Crystal, Space group, Case, Functional, Volume per atom [A^3/atom], experiment
germanium monosulfide (GeS), R3m, -1% axial strain in the [0001] direction, PBE, 21, unstrained GeS (Pnma): volume 20.54 Å³/atom (diffraction)
PbSi5N8, R-3m, -, r2SCAN, 9, -
TiIrO4, Cmmm, +1% axial strain in the [001] direction, MACE-MPA-0 (machine-learned potential), 11, -
Li6CS, P-6m2, -, PBE, 12, -
CsLi2CuO2, I4/mmm, -, MACE-MPA-0 (machine-learned potential), 15, -
ScIn3C3, P63/mmc, -, PET-OMat-S (machine-learned potential), 16, -
CdIn2GeO6, P-6m2, at 15 GPa, PBE, 12, -
Ge2SbGaTe5, P3m1, -, rev-vdW-DF2, 28, -
ZrTa2Nb3N6, Cm, -1.5% axial strain in the [001] direction, PET-MAD-S 1.6 (machine-learned potential), 11, -
SnWO5, Pm, -, PBEsol, 14, -
Ta3Nb3CN5, Cm, -, PET-OMAD-S (machine-learned potential), 11, -
Ge3SiO8, P2/m, -, SevenNet-l3i5 (machine-learned potential), 9, -
Hf2ZrNbO8, Cmmm, -, PBEsol, 12, -
ZrTiN2, P-6m2, -0.75% (0001) biaxial strain, LDA, 10, -
zircon-type thorium germanate, -, -, PBEsol, 14, volume 14.24 Å³/atom (diffraction)
Mo2SSe3, P-6m2, -1% biaxial strain in the (0001) plane, PBE+D3(BJ), 19, -